crystal  space group  case  expt.  functional  remark  result
Ag6 Au1 Bi5 Cl36 Cs12  C2/m, monoclinic  -  -  HSEsol  -  average volume per atom 30 A^3/atom
L21 Ru2TiSi  -  -  -  DFT-r2SCAN  -  heat of formation -1.0 eV/atom
Cs2La2AsS2  R-3m  -  -  optB86b-vdW  -  density 4.29 g/cm3; energy above the convex hull of competing phases 29 meV/atom; density of states at the Fermi level 0.34 per eV per atom
Rb2Hg2PdI8  C2/m  -  -  r²SCAN+rVV10  -  B0 13 GPa
Bi3 O1 Te3  P6_3/m, hexagonal  -  -  r²SCAN+rVV10  -  average volume per atom 32 A^3/atom
delafossite YCuO2  R-3m  -  YCuO2 (phase not stated): optical gap 3.5 eV  DFT-HSE06  -  theoretical direct band gap 4.02 eV; bandgap calculated with spin–orbit coupling (SOC) 3.92 eV; density 5.00 g/cm3; energy above the convex hull of competing phases -16 meV/atom
Ag1 Sn2 Y1  P4/mmm, tetragonal  (111) facet  -  DFT-r2SCAN  -  γ_surf 0.7 J/m²
Co2GeAs  Pmn21  (101) surface  -  DFT-r2SCAN  on the Ge side of (101), next to Co  ΔE‡_diss(H2*, r²SCAN) 0.04 eV; TS energy for H2 bond scission calculated with the r2SCAN meta-GGA -0.36 eV; DFT-r2SCAN energy of side-by-side H2 dissociation products -0.36 eV
Ag1 Al4 Na3 O8  P-4, tetragonal  -  -  DFT-r2SCAN  -  B0 95 GPa
alpha-CaAlF5  C2/c, monoclinic  -  -  r²SCAN+U, scaled to measurement  -  Mn²⁺ emission energy (r2SCAN+U) 2.37 eV
Ga1 Li1 Mg1 O5 Zn2  P2_1, monoclinic  ion: Mn2+, site: Mg  -  a hybrid's calculation of manganese's light (HSE06 ΔSCF on r²SCAN+U's structure, scaled to measurement)  -  Mn²⁺ photoluminescence (PL) energy 2.32 eV
Al2 Ge1 Mg1 P4  I-4, tetragonal  -  -  DFT-r2SCAN  -  heat of formation -0.5 eV/atom